DFT results

Calculations on HfO8SrV2 (P-3m1) with HSE06 yield an average volume per atom of 15.6 Å³ per atom. With HSE06, we obtain for GaIn4P4Sb (R3m) an average volume per atom of 26.3 Å³ per atom. Calculations on HfInPt2 (P4/mmm) with HSE06 yield an average volume per atom of 18.4 Å³ per atom. With optB88-vdW, we obtain for CMoNbRu (P-6m2) an average volume per atom of 13.5 Å³ per atom. With r2SCAN, we obtain for Ba2Ga2O5 (Imma) an average volume per atom of 14.4 Å³ per atom. Calculations on Al6CoPd4Ru (I4/mmm) with r2SCAN yield an average volume per atom of 13.6 Å³ per atom. Calculations on Mg3ZnHg2O6 (Pm) with SevenNet-l3i5+D3(BJ) (machine-learned potential) yield an average volume per atom of 12.0 Å³ per atom. Measurements on CaTiO3 (Pnma) find a volume of 11.17 Å³/atom (diffraction). Calculations on CaTiO3 (R-3) with MACE-MPA-0 (machine-learned potential) yield an average volume per atom of 12.4 Å³ per atom. Calculations on AgCsPo (P4/nmm) with PET-MAD-S 1.6 (machine-learned potential) yield an average volume per atom of 38.0 Å³ per atom. Calculations on InAsO4 (I-4) with PBEsol yield an average volume per atom of 18.6 Å³ per atom. Calculations on As2Ga3InN2 (P3m1) with PET-OMat-S (machine-learned potential) yield an average volume per atom of 18.3 Å³ per atom. Calculations on Se2Sn3 (I4/mmm) with r²SCAN+rVV10 yield an average volume per atom of 27.1 Å³ per atom. Calculations on BrTeTl3 (C2/m) ((100)-plane biaxial strain: -3%) with HSE06 yield an average volume per atom of 37.5 Å³ per atom. With MACE-MPA-0 (machine-learned potential), we obtain for Ba4Cl5P (Immm) an average volume per atom of 36.6 Å³ per atom. With MACE-MPA-0 (machine-learned potential), we obtain for O4TiV2 (Imma) (remark: doubtful) an average volume per atom of 11.4 Å³ per atom. Calculations on Cd5S3SeTe (R3m) with r2SCAN yield an average volume per atom of 27.9 Å³ per atom.